We ran HSE06 on Li2CeP2 in P-3m1 and found that its calculated energy band gap is 1.47 eV.

We ran DD-r²SCANH with spin-orbit coupling on elpasolite Rb2KScF6 in Fm-3m and found that its calculated energy band gap is 12.35 eV.

We ran HSE06 on Zr₅N₄Se₄ in P2/m, no. 10 and found that its calculated energy band gap is 0.85 eV.

When CaAl2Si2-type Mg₂BaAs₂ is calculated with HSE06, the calculated energy band gap is 1.68 eV.

When AuCsS₃ in C2/c, no. 15 is calculated with HSE06, the calculated energy band gap is 1.62 eV.

When AuLaN in C2/m, no. 12 is calculated with r²SCAN+rVV10, the calculated energy band gap is 0.24 eV.

When stibnite Sb₂S₃ in Pnma, no. 62 is calculated with HSE06, the calculated energy band gap is 1.84 eV. Experimentally, Sb2S3 (Pnma) has a band gap of 1.63 eV (300 K, direct).

When V₂Mn₃S₈ in P-3m1, no. 164 is calculated with PBE, the calculated energy band gap is 0.00 eV.

We ran HSE06 on PaCs₂F₇ in P6₃mc, no. 186 and found that its calculated energy band gap is 6.66 eV.

When SnCs₂F₆ in P-62m, no. 189 is calculated with HSEsol, the calculated energy band gap is 5.80 eV.

We ran an optimally tuned hybrid with spin-orbit coupling on WNbTlO₆ in Ima2, no. 46 and found that its calculated energy band gap is 4.72 eV.

We ran r²SCAN0 on AlYF₆ in R-3, no. 148 and found that its calculated energy band gap is 11.13 eV.

When GaSeBr in Pnma, no. 62 is calculated with DD-r²SCANH with spin-orbit coupling, the calculated energy band gap is 3.73 eV.

When CaBaCs₂Cl₆ in Fm-3m, no. 225 is calculated with r²SCAN0, the calculated energy band gap is 7.40 eV.

When K4PdSe5 in Pmma is calculated with HSE06, the calculated energy band gap is 1.45 eV.

We ran DD-r²SCANH with spin-orbit coupling on RbNaTe in P4/nmm and found that its calculated energy band gap is 3.57 eV.

When Ag₂LaLiP₂ in P-3m1, no. 164 is calculated with HSE06, the calculated energy band gap is 0.53 eV.

When SbSeBr in Pnma, no. 62 is calculated with HSE06, the calculated energy band gap is 1.86 eV. In experiments on it, the band gap is 1.92 eV (single crystal, photoconductivity spectrum).

We ran r²SCAN+rVV10 on WFeO₄Cl in P4/nmm, no. 129 and found that its calculated energy band gap is 1.89 eV.

We ran PBE on Co2FeGa in Pm-3m and found that its calculated energy band gap is 0.00 eV. When Co2FeGa (Fm-3m) is measured, the band gap is 0 eV (metallic, no gap).

When BiRhRuMg in F-43m, no. 216 is calculated with r²SCAN, the calculated energy band gap is 0.00 eV.

When VLi₃O₄ in P6₃mc, no. 186 is calculated with an optimally tuned hybrid, the calculated energy band gap is 7.02 eV. As measured, VLi3O4 (Pmn21) has an optical gap of 3.87 eV (single crystal, UV-visible transmission edge).

We ran r²SCAN on Ba₂KCsF₆ in P2₁/m, no. 11 and found that its calculated energy band gap is 6.70 eV.

We ran HSEsol on vacancy-ordered double perovskite Rb2PdBr6 in Fm-3m and found that its calculated energy band gap is 1.46 eV.

We ran r²SCAN on SrLi₂SiO₄ in I-42m, no. 121 and found that its calculated energy band gap is 5.93 eV.

When ZnAs₂O₄ in P4₂/mbc, no. 135 is calculated with DD-r²SCANH with spin-orbit coupling, the calculated energy band gap is 5.24 eV.

We ran PBE on RuMn in P6₃/mmc, no. 194 and found that its calculated energy band gap is 0.00 eV.

We ran HSE06 on TlK₂Cl₃ in Cmmm, no. 65 and found that its calculated energy band gap is 4.64 eV.

When Be₂CuNaAs₂ in P4/nmm, no. 129 is calculated with HSEsol, the calculated energy band gap is 1.42 eV.

We ran HSE06 on AlPdTiLi in F-43m, no. 216 and found that its calculated energy band gap is 1.14 eV.

We ran HSE06 on Ba2Mg3CdAs4 in C222 and found that its calculated energy band gap is 1.07 eV.

When inverse trirutile WCr₂O₆ in P4₂/mnm, no. 136 is calculated with r²SCAN, the calculated energy band gap is 1.20 eV.